Simulation summary

Within rev-vdW-DF2+U, an isolated sheet of CuSnO2 (P4mm) (4 ML) is found to have a theoretical energy gap of 0.00 eV.
Mo2W3 (I4/mmm) was studied in DFT-PBE, where its average DOS within approximately ±0.2 eV of the Fermi level equals 0.499 states/eV per atom.
An isolated sheet of YCl (yttrium monochloride) (R-3m) (3 ML) was studied in LDA (VWN) (remark: doubtful: it includes the strain energy of another functional's geometry), where its cleaving energy equals 0.13 J/m².
Within PET-MAD-S 1.6 (machine-learned potential), HgSiCSe (R3m) (remark: doubtful: it includes the strain energy of another functional's geometry) is found to have a heat of formation of 0.67 eV atom⁻¹.
The (110) surface of HfOs (Pm-3m) (4.6 Å film) was studied in PW91 (remark: doubtful: it includes the strain energy of another functional's geometry), where its specific surface energy equals 2.26 J/m².
Al2NP (R3m) was studied in DFT-PBEsol, where its a equals 3.448 angstrom, its c-axis length equals 17.43 angstrom, its D_calc equals 2.748 g/cm³, its mean nearest-neighbor separation equals 2.027 angstrom and its shortest interatomic distance equals 1.901 angstrom.
Within DFT-r2SCAN, the (1 1 1) facet of diamond (carbon) (H-capped slab of thickness 12.3 Å) is found to have an E_vac − E_CBM of 0.43 eV.
tetradymite-type Sb2SeTe2 was studied in PBE+D3(BJ), where its average volume per atom equals 29.6 Å³/atom. Experiment gives it a volume of 30.32 Å³/atom (302 K, diffraction).
The (11-20) surface of Zn2SSe (R3m) (7.9 Å film) was studied in DFT-r2SCAN (remark: doubtful: it includes the strain energy of another functional's geometry), where its specific surface energy equals 0.45 J/m².
A sheet of HfZrS4 (P2/m) (2 layers) was studied in DFT-r2SCAN, where its ionization energy equals 6.68 eV.
Within BLYP, the (11-20) facet of TiS (titanium(II) sulfide) (P-6m2) (8.2 Å slab) is found to have an average DOS within approximately ±0.2 eV of the Fermi level of 0.924 states/eV per atom.
a (10-10)-oriented Al5W surface (P6322) (12.8 Å slab) was studied in revPBE (remark: doubtful: it includes the strain energy of another functional's geometry), where its specific surface energy equals 2.02 J/m².
a (0 1 0)-oriented Sn2CuAg3 surface (Immm) (4.2 Å slab) was studied in DFT-PBEsol, where its mean nearest-neighbor separation equals 2.631 angstrom, its extent of the slab's atomic coordinates along the surface normal equals 2.480 angstrom and its shortest interatomic distance equals 2.611 angstrom.
a (11-20)-oriented AlYScN3 surface (P3m1) (6.3 Å slab) was studied in DFT (LDA), where its specific surface energy equals 2.23 J/m².
Within WC, the (0 1 0) facet of Pt2Si (diplatinum silicide) (Pnma) (7.3 Å slab) (remark: doubtful) is found to have an average DOS within approximately ±0.2 eV of the Fermi level of 0.320 states/eV per atom.
Ir3RuO8 (Cmmm) was studied in DFT-PBE, where its a equals 6.409 angstrom, its unit-cell parameter b equals 6.410 angstrom and its c-axis length equals 6.337 angstrom.
Within DFT-r2SCAN, As substituting for Ge in Y2Al2GeSi (C2/m) (16.7% As) is found to have an average DOS within approximately ±0.4 eV of the Fermi level of 0.262 states/eV per atom.
a (0 1 0)-oriented AlGaInN3 surface (Cm) (14.7 Å slab) was studied in DFT-PBE, where its E_vac − E_CBM equals 3.96 eV.
A sheet of MoTe2 was studied in DFT-PBEsol, where its E_vac − E_CBM equals 3.75 eV.
Within DFT-HSE06, a neutral missing Pb atom (v(Pb)) (site 2 of 2) in Ti2ZrPb3O9 (Pmm2) (30-atom simulation cell) is found to have a theoretical widest band gap in the vicinity of the Fermi level of 2.240 eV and a theoretical E_LUMO − E_HOMO of 1.758 eV.
Within RPBE, As substituting for Se (site 4 of 10) in Cd8Zn3HgS2Se10 (P1) (1 in 10) (remark: doubtful: it includes the strain energy of another functional's geometry) is found to have a substitutional energy of 1.79 eV.
Within PET-OMAD-S (machine-learned potential), HfTi2N3 (I4/mmm) is found to have a polycrystalline shear modulus in the Voigt-Reuss-Hill approximation of 153.8 GPa, an aggregate Young's modulus Y (VRH) of 382.6 GPa, a single-crystal elastic constant C11 of 462.0 GPa, a single-crystal elastic constant C12 of 204.8 GPa, a single-crystal elastic constant C13 of 96.69 GPa and a single-crystal elastic constant C33 of 520.4 GPa.
Within DFT-r2SCAN, vanadium at the Cr position in WCrCN (Pmm2) (x_V = 12.5%) is found to have an average DOS within approximately ±0.4 eV of the Fermi level of 0.370 states/eV per atom.
A sheet of Sb2Te3 (R-3m) (3 layers) was studied in DFT (LDA), where its ionization energy equals 4.87 eV.
Within DFT-PBEsol, a (1 1 0)-oriented Al2NiRu surface (P4/mmm) (6.3 Å slab) is found to have a specific surface energy of 2.18 J/m².
a (0001)-oriented beta-silicon nitride surface (4.4 Å slab) was studied in DFT-PBEsol, where its ionization energy equals 5.88 eV.
Within DFT-PBEsol, Sr3BaCl8 (Pm-3m) is found to have a heat of formation of -2.57 eV atom⁻¹.
Pb2SSe (R-3m) was studied in PBE+rVV10L (remark: doubtful: it includes the strain energy of another functional's geometry), where its heat of formation equals -0.59 eV atom⁻¹.
A neutral missing In atom (v(In)) (site 2 of 2) in indium(III) antimonide-IV (Cmcm) (supercell of 24 atoms, under indium-rich conditions) was studied in DFT-PBEsol, where its E_form equals 0.69 eV.
WV (Cmmm) was studied in SevenNet-0 (machine-learned potential), where its heat of formation equals -0.16 eV atom⁻¹.
F substituting for O in ScSbO4 (I-4) (6.25% F) was studied in DFT-r2SCAN, where its theoretical widest band gap in the vicinity of the Fermi level equals 1.815 eV and its theoretical E_LUMO − E_HOMO equals 1.288 eV.
Within DFT-r2SCAN, the (001) surface of Ni2Cu5 (C2/m) (14.9 Å film) is found to have an average DOS within approximately ±0.2 eV of the Fermi level of 0.586 states/eV per atom.